Calculated properties

According to vdW-DF2, Cu₂GeSe₃ (copper germanium selenide) in P31m has a density of electronic states g(E) within roughly 0.4 eV on either side of the Fermi level of 0.642 states/eV per atom and a relative energy E_rel (reference: Imm2 structure) of 55.14 meV atom⁻¹.
At the HSE06 level, intermetallic MgHfNi₂ in Cmmm shows a density of electronic states g(E) within roughly 0.4 eV on either side of the Fermi level of 0.478 states/eV per atom.
According to PBEsol, Ag3Y6Al2In in Immm (on the lattice of Mg3Y6Al2In) has a density of electronic states g(E) within roughly 0.4 eV on either side of the Fermi level of 0.801 states/eV per atom.
According to r²SCAN, intermetallic CoFe₃Cu in P2/m has a density of electronic states g(E) within roughly 0.4 eV on either side of the Fermi level of 0.687 states/eV per atom, a spin polarisation of the electronic states near the Fermi level of -60.97 %, a maximum phonon frequency at Γ (simulation cell) of 309.4 cm⁻¹ and a largest single-site spin moment (m_max) of 2.916 μ_B.
According to PBEsol, VWPt2 in C2/m has a density of electronic states g(E) within roughly 0.4 eV on either side of the Fermi level of 0.770 states/eV per atom.
At the SG4 level, the barium cobalt palladium nitride Ba₂CoPdN in P4/mmm shows a density of electronic states g(E) within roughly 0.4 eV on either side of the Fermi level of 0.500 states/eV per atom.
At the HSE06 level, the strontium gallium selenide Sr₃Ga₂Se₆ in I4/mmm shows a density of electronic states g(E) within roughly 0.4 eV on either side of the Fermi level of 0.151 states/eV per atom.
At the r²SCAN level, Ba2Zn4BiP3 in C222 shows a density of electronic states g(E) within roughly 0.4 eV on either side of the Fermi level of 0.309 states/eV per atom and a maximum phonon frequency at Γ (simulation cell) of 271.7 cm⁻¹.
According to r2SCAN+SOC, WGe₅C₆ in C222 (at 6 GPa) has a density of electronic states g(E) within roughly 0.4 eV on either side of the Fermi level of 0.306 states/eV per atom.
At the r²SCAN level, Co2NiAl in P4/mmm shows a density of electronic states g(E) within roughly 0.4 eV on either side of the Fermi level of 0.701 states/eV per atom, a spin polarisation of the electronic states near the Fermi level of -61.21 %, a maximum phonon frequency at Γ (simulation cell) of 370.7 cm⁻¹ and a largest single-site spin moment (m_max) of 1.679 μ_B.
According to r2SCAN+rVV10, gamma′-Ni3Al in Pm-3m has a density of electronic states g(E) within roughly 0.4 eV on either side of the Fermi level of 0.608 states/eV per atom, a spin polarisation of the electronic states near the Fermi level of -50.27 % and a largest single-site spin moment (m_max) of 0.347 μ_B. In the lab, it shows an ordered moment of 0.075 μB (cubic Cu3Au type (L1_2), for Ni, magnetisation).
At the HSE06 level, NbW₃Si₂C₆ in P3m1 shows a density of electronic states g(E) within roughly 0.4 eV on either side of the Fermi level of 0.365 states/eV per atom.
According to rVV10, intermetallic YLuZnIn in I4/mmm has a density of electronic states g(E) within roughly 0.4 eV on either side of the Fermi level of 0.655 states/eV per atom.
According to PBEsol, Sc₂AsN in P4/mmm has a density of electronic states g(E) within roughly 0.4 eV on either side of the Fermi level of 0.100 states/eV per atom, a modulus of rigidity (Hill average) of 86.35 GPa, a Young's modulus E in the Hill approximation of 209.7 GPa, a maximum phonon frequency at Γ (simulation cell) of 399.0 cm⁻¹, an isotropic Poisson ratio (VRH) of 0.214 and a polycrystalline longitudinal sound velocity of 7.106 km s⁻¹.
At the LDA level, In₂Ba₆ON in Fm3̄m shows a density of electronic states g(E) within roughly 0.4 eV on either side of the Fermi level of 0.853 states/eV per atom, a modulus of rigidity (Hill average) of 18.26 GPa, a Young's modulus E in the Hill approximation of 47.59 GPa, a maximum phonon frequency at Γ (simulation cell) of 315.4 cm⁻¹, an isotropic Poisson ratio (VRH) of 0.303 and a polycrystalline longitudinal sound velocity of 3.367 km s⁻¹.
At the WC level, In4P3N in P-43m shows a density of electronic states g(E) within roughly 0.4 eV on either side of the Fermi level of 0.146 states/eV per atom.
According to r²SCAN, Sc₃Te₂S₂ in C2/m has a density of electronic states g(E) within roughly 0.4 eV on either side of the Fermi level of 0.326 states/eV per atom, a modulus of rigidity (Hill average) of 37.32 GPa, a Young's modulus E in the Hill approximation of 92.84 GPa, an isotropic Poisson ratio (VRH) of 0.244, a polycrystalline longitudinal sound velocity of 4.937 km s⁻¹ and a S-wave velocity of the polycrystalline material of 2.873 km s⁻¹.
According to r2SCAN+D3(BJ), Ta₃ZrSi₃GeTe₄ in Cm has a density of electronic states g(E) within roughly 0.4 eV on either side of the Fermi level of 0.361 states/eV per atom, a maximum phonon frequency at Γ (simulation cell) of 409.6 cm⁻¹ and an energy relative to the composition-weighted average of ZrTa₃Si₄Te₄ and ZrTa₃Ge₄Te₄ in their I4mm forms of 1.874 meV atom⁻¹.
At the HSE06 level, WV3S6Te2 in P3m1 shows a density of electronic states g(E) within roughly 0.4 eV on either side of the Fermi level of 0.088 states/eV per atom, a spin polarisation of the electronic states near the Fermi level of 44.55 % and a largest single-site spin moment (m_max) of 1.177 μ_B.
According to TPSS, Ge (germanium) in Ia3̄ has a density of electronic states g(E) within roughly 0.4 eV on either side of the Fermi level of 0.228 states/eV per atom.
At the mBEEF level, Sc2SiGe in Pm shows a density of electronic states g(E) within roughly 0.4 eV on either side of the Fermi level of 0.484 states/eV per atom.
According to PBEsol, intermetallic Ni₉CdIn₂ in P3̄m1 (on the lattice of Pt9CdIn2) has a density of electronic states g(E) within roughly 0.4 eV on either side of the Fermi level of 1.601 states/eV per atom, a spin polarisation of the electronic states near the Fermi level of -46.31 % and a largest single-site spin moment (m_max) of 0.370 μ_B.
At the r2SCAN+rVV10 level, the nickel platinum boride Ni₅PtB₆ in Cm shows a density of electronic states g(E) within roughly 0.4 eV on either side of the Fermi level of 0.272 states/eV per atom and an energy relative to the composition-weighted average of PtB and NiB in their R3̄m forms of -7.311 meV atom⁻¹.
At the r²SCAN level, intermetallic VCu₃ in I4/mmm shows a density of electronic states g(E) within roughly 0.4 eV on either side of the Fermi level of 0.620 states/eV per atom and a maximum phonon frequency at Γ (simulation cell) of 284.5 cm⁻¹.
According to r²SCAN, Al₃In₃P₅Sb in P3m1 has a density of electronic states g(E) within roughly 0.4 eV on either side of the Fermi level of 0.068 states/eV per atom.
At the r2SCAN-L level, intermetallic HfZr₅Rh₄Cu₂ in I4mm (+1.5% biaxial strain in the (110) plane) shows a density of electronic states g(E) within roughly 0.4 eV on either side of the Fermi level of 0.877 states/eV per atom.
According to HSE06, intermetallic Al₂Pt in I4/mcm (on the lattice of Al2Cu) has a density of electronic states g(E) within roughly 0.4 eV on either side of the Fermi level of 0.274 states/eV per atom.
According to TM, the zirconium vanadium boride ZrV₃B₈ in P6/mmm has a density of electronic states g(E) within roughly 0.4 eV on either side of the Fermi level of 0.348 states/eV per atom.
According to r²SCAN, BaSi (barium monosilicide) in Pnma has a density of electronic states g(E) within roughly 0.4 eV on either side of the Fermi level of 0.354 states/eV per atom.
According to PBEsol, intermetallic TiCo₂Al₃ in P4/mmm has a density of electronic states g(E) within roughly 0.4 eV on either side of the Fermi level of 0.610 states/eV per atom and a maximum phonon frequency at Γ (simulation cell) of 399.0 cm⁻¹.
According to OFR2, intermetallic BaSr₃Al₈ in P3m1 has a density of electronic states g(E) within roughly 0.4 eV on either side of the Fermi level of 0.489 states/eV per atom.
According to r2SCAN+SOC, PbSnSi₄C₂Ge₄ in Cm has a density of electronic states g(E) within roughly 0.4 eV on either side of the Fermi level of 0.049 states/eV per atom.